Task: estimate the hybrid DFT (HSE06) result for Ag2HgSnSTe3 (No. 8) (-0.8% isotropic strain within the (010) plane).
Answer: theoretical E_g^dir 0.452 eV

Q: What does hybrid DFT (HSE06) give for C14H24CoN2O15As4 (No. 15) (using the C14H24CoN2O15P4 cell parameters) (remark: doubtful: the run may have ended in a false, metastable or unconverged electronic or spin state)?
A: The largest local magnetic moment (spin contribution) is 0.904 Bohr magnetons.

Q: What does DFT (r2SCAN) give for intermetallic AgTiPt6 (No. 123)?
A: The density of states within about 0.2 eV of the Fermi energy is 0.804 states/eV per atom.

Q: What does DFT (r2SCAN) give for intermetallic MnFe6Ni7 (No. 123)?
A: The density of states within about 0.4 eV of the Fermi energy is 0.576 states/eV per atom, the spin polarization around the Fermi energy is -47.23 % and the largest local magnetic moment (spin contribution) is 3.427 Bohr magnetons.

Q: What does DFT (PBEsol) give for intermetallic FePtNi3 (No. 63)?
A: The atomic volume is 12 Å^3/atom.

Task: estimate the PET-OMat-S (machine-learned potential) result for intermetallic NbPt7 (No. 225).
Answer: lowest zone-center optical phonon frequency (negative if imaginary) 53.11 1/cm

Q: What does vdW-DF3-opt2 give for TiTeSe4O12 (No. 2)?
A: The theoretical E_g^dir is 2.030 eV.

Q: What does DFT (PBEsol) give for CuCNS (No. 186) (-4.5% uniaxial strain parallel to [11-20])?
A: The atomic volume is 16 Å^3/atom.
When unstrained CuCNS (Pbca) is measured, the volume is 16.53 Å³/atom (diffraction).

Q: What does optB88-vdW give for Hf2ZrTi3Sn3 (Amm2)?
A: The density of states within about 0.2 eV of the Fermi energy is 0.641 states/eV per atom.

Task: estimate the GFN1-xTB (tight binding) result for 1T-platinum disulfide (No. 164) (+4.5% [11-20]/[0001] shear strain) (remark: doubtful: it relaxed to a cell whose proportions differ from the given one's by over 8%).
Answer: total energy per atom referenced to zero strain -154.8 meV/atom and τ 4.957 GPa

Task: estimate the DFT (r2SCAN) result for KPbGeO3F (No. 187).
Answer: E_f -1.7 eV per atom

Task: estimate the DFT-LDA result for Tl2TiFCl4 (P4/mmm).
Answer: magnetic moment per atom 0.1 μB per atom

Task: estimate the SevenNet-l3i5+D3(BJ) (machine-learned potential) result for CrVO4-type gallium phosphate.
Answer: atomic volume 10 Å^3/atom
Experiment gives GaPO4 (P3121) a volume of 12.74 Å³/atom (293 K, diffraction).

Task: estimate the sX-LDA result for Sn2Pt3S5Se5 (P3m1).
Answer: theoretical electronic band gap 0.3 eV

Task: estimate the optB88-vdW result for MgAu2Zn6 (C2/m).
Answer: density of states within about 0.2 eV of the Fermi energy 0.277 states/eV per atom

Q: What does DFT (PBEsol) give for Cu4ZnCdSi2S4Se4 (No. 1)?
A: The hole effective mass (harmonic mean over directions) is 0.349 m_0.

Q: What does DFT-LDA give for Cu2MoSe4 (copper molybdenum selenide) (No. 40)?
A: The density of states within about 0.4 eV of the Fermi energy is 0.525 states/eV per atom.

Task: estimate the MS-B86bl result for MnNi2InN (manganese nickel indium nitride) (No. 123).
Answer: magnetic moment per atom 0.6 μB per atom

Task: estimate the DFT (r2SCAN) result for Hf2CAs (No. 194) (-2% isotropic strain within the (0001) plane).
Answer: density of states within about 0.2 eV of the Fermi energy 0.488 states/eV per atom, total energy per atom referenced to zero strain 12.92 meV/atom and half-trace of the in-plane stress tensor (compression negative) -6.295 GPa

Task: estimate the M06-HF result for Hg3Zn2Se5 (mercury zinc selenide) (No. 8).
Answer: theoretical electronic band gap 5.5 eV

Q: What does DFT-LDA give for Ba3SrFe2Se9 (barium strontium iron selenide) (No. 156) (at 1.5 GPa) (remark: not the ground state)?
A: The density of states within about 0.4 eV of the Fermi energy is 0.760 states/eV per atom and the largest local magnetic moment (spin contribution) is 2.837 Bohr magnetons.

Q: What does r2SCAN+D3(BJ) give for Mo3S2Se4 (No. 8) (+1.5% isotropic strain within the (001) plane)?
A: The total energy per atom referenced to zero strain is 3.043 meV/atom and the half-trace of the in-plane stress tensor (compression negative) is 1.769 GPa.

Q: What does DFT (r2SCAN) give for Al5N3PAs (No. 44) (+0.5% isotropic strain within the (010) plane)?
A: The distance from arsenic to the furthest atom in its first coordination sphere is 2.354 Å.

Q: What does r2SCAN+rVV10 give for intermetallic Zr2PdLi3Al2 (No. 156)?
A: The density of states within about 0.2 eV of the Fermi energy is 0.570 states/eV per atom.